Task: estimate the HSE06+D3(BJ) result for Zr2Sn3S4Se6 in No. 156.
Answer: calculated smallest direct gap 1.455 eV and hole mass (harmonic mean over directions) 0.294 m_e

Task: estimate the DFT (r2SCAN) result for Ti4CuZn in No. 123.
Answer: formation energy -0.16 eV per atom

Q: What does r2SCAN+D4 give for BeMgSe2 in P-4m2 (remark: without LO-TO splitting)?
A: The highest zone-center phonon frequency is 512 cm⁻¹.

Q: What does HISS give for Pt2B in No. 58?
A: The volume is 12.8 Å³ per atom.

Q: What does hybrid DFT (HSE06) give for SrCo2Ga2 in No. 139?
A: The volume is 18.0 Å³ per atom.

Task: estimate the DFT (r2SCAN) result for Ba6Sr2CaZn3 in No. 35.
Answer: mean distance from Ca to its 4 nearest neighbours 3.286 Å

Task: estimate the SCAN+rVV10 result for MgTiRuIr in Imm2.
Answer: calculated band gap 0.00 eV

Task: estimate the DFT-LDA result for wurtzite boron arsenide in No. 186.
Answer: energy relative to the zinc blende structure 7.71 meV/atom

Q: What does DFT (PBEsol) give for Co2Pt8ZnCd in No. 139 (at a pressure of 5 GPa) (remark: without LO-TO splitting)?
A: The highest zone-center phonon frequency is 261 cm⁻¹.

Q: What does PBEsol+DMFT give for ScNbMoGa in No. 99 (-0.5% isotropic strain within the (110) plane)?
A: The largest lasting moment of a d shell in the paramagnet is 0.103 μB, the largest instantaneous moment of a d shell is 1.735 μB and the mass enhancement of the quasiparticles is 1.084.

Task: estimate the WC result for ScInN2 in Pmmn (-3% uniaxial strain along [001], other dimensions held).
Answer: calculated smallest direct gap 2.161 eV

Task: estimate the DFT-LDA result for LiSc2NbO6 in No. 146 (+4.5% isotropic strain within the (0001) plane).
Answer: calculated smallest direct gap 3.374 eV

Q: What does DFT (PBEsol) give for TiTa2C3 in No. 71?
A: The density of states within about 0.2 eV of the Fermi level is 0.300 states/eV per atom.

Task: estimate the DFT (r2SCAN) result for CrS2 (chromium disulfide) in No. 205 (remark: without LO-TO splitting).
Answer: highest zone-center phonon frequency 336 cm⁻¹

Task: estimate the hybrid DFT (HSE06) result for SnBiO2Br in No. 107.
Answer: calculated smallest direct gap 2.489 eV and hole mass (harmonic mean over directions) 1.048 m_e

Q: What does hybrid DFT (HSE06) give for Pb2Cd3STe4 in R3m?
A: The density is 5.685 g/cm³, the mean distance to the nearest neighbour is 2.818 Å, the lattice constant a is 4.677 Å, the lattice constant c is 59.85 Å and the mean distance from the Pb site to its 4 nearest neighbours is 3.038 Å.

Task: estimate the PBEsol+D3(BJ) result for InGaN2 in No. 160 (at a pressure of 16 GPa).
Answer: calculated band gap 0.49 eV
In experiments on In0.5Ga0.5N (alloy, wurtzite, P63mc), the band gap is 1.75 eV (film, 295 K, optical absorption).

Q: What does r2SCAN+SOC give for ZnSi in No. 62 (cell parameters taken from MgSi)?
A: The density of states within about 0.4 eV of the Fermi level is 0.260 states/eV per atom.

Task: estimate the DFT (r2SCAN) result for CaWF6 in No. 149.
Answer: volume 15.1 Å³ per atom

Q: What does DFT (r2SCAN) give for PbSi5 in No. 12 (+2.4% isotropic strain within the (001) plane)?
A: The lowest optical phonon at the zone centre (negative if imaginary) is 42.49 cm⁻¹.

Task: estimate the r2SCAN+rVV10 result for Mg2Rh4AlSi in P4/mmm (remark: doubtful: it includes the strain energy of another functional's geometry).
Answer: formation energy -0.88 eV per atom

Q: What does DFT (PBEsol) give for SrAuZn3 in I4mm?
A: The lowest optical phonon at the zone centre (negative if imaginary) is 64.40 cm⁻¹.

Task: estimate the DFT (r2SCAN) result for HfZrAu2 in No. 99.
Answer: volume 19.6 Å³ per atom

Task: estimate the hybrid DFT (HSE06) result for zinc-blende CdTe in F-43m.
Answer: calculated smallest direct gap 1.503 eV
Experimentally, it has a band gap of 1.5 eV (sphalerite, at Γ).